Simulation summary

GaInPAs (P3m1), external pressure of 3 GPa by PET-OMAD-S (machine-learned potential) (remark: without LO-TO splitting) => highest phonon wavenumber at q = 0 (without LO–TO splitting) 328 cm^-1
IrCoSi4 (R-3m) by PET-OMat-S (machine-learned potential) (remark: without LO-TO splitting) => highest phonon wavenumber at q = 0 (without LO–TO splitting) 358 cm^-1
GaIn2AsSb2 (P3m1), +1% [1-100] uniaxial strain by PET-OMat-S (machine-learned potential) (remark: without LO-TO splitting) => highest phonon wavenumber at q = 0 (without LO–TO splitting) 198 cm^-1
MgAgP (Pnma), +3% biaxial strain in the (001) plane by PBE (remark: without LO-TO splitting) => highest phonon wavenumber at q = 0 (without LO–TO splitting) 304 cm^-1
RuHfB (P-62m) by MACE-MPA-0 (machine-learned potential) (remark: without LO-TO splitting) => highest phonon wavenumber at q = 0 (without LO–TO splitting) 444 cm^-1
ordered Al0.75In0.25P (P-43m), +0.5% [001] uniaxial strain by PBEsol (remark: without LO-TO splitting) => highest phonon wavenumber at q = 0 (without LO–TO splitting) 424 cm^-1
Nb2SrLi2Se7 (I4/mmm) by MACE-MPA-0 (machine-learned potential) (remark: without LO-TO splitting) => highest phonon wavenumber at q = 0 (without LO–TO splitting) 301 cm^-1
hafnium oxide (HfO2) (P42/nmc), -2% [001] uniaxial strain by PET-OMAD-S (machine-learned potential) (remark: without LO-TO splitting) => highest phonon wavenumber at q = 0 (without LO–TO splitting) 668 cm^-1 [experiment: unstrained HfO2 (P21/c): highest zone-centre phonon = 773 cm⁻¹ (Raman scattering)]
wurtzite AlN (P63mc), -1.6% uniaxial strain along [0001] by PBE (remark: without LO-TO splitting) => highest phonon wavenumber at q = 0 (without LO–TO splitting) 717 cm^-1 [experiment: AlN (F-43m): highest zone-centre phonon = 646 cm⁻¹ (film, infrared spectroscopic ellipsometry)]
Zn2CaNSb (Pmmm) by PET-OMAD-S (machine-learned potential) (remark: without LO-TO splitting) => highest phonon wavenumber at q = 0 (without LO–TO splitting) 335 cm^-1
CoPtSi (F-43m) by MACE-MPA-0 (machine-learned potential) (remark: without LO-TO splitting) => highest phonon wavenumber at q = 0 (without LO–TO splitting) 329 cm^-1
Sr2RbAsBr2 (P-6m2) by r²SCAN (remark: without LO-TO splitting) => highest phonon wavenumber at q = 0 (without LO–TO splitting) 181 cm^-1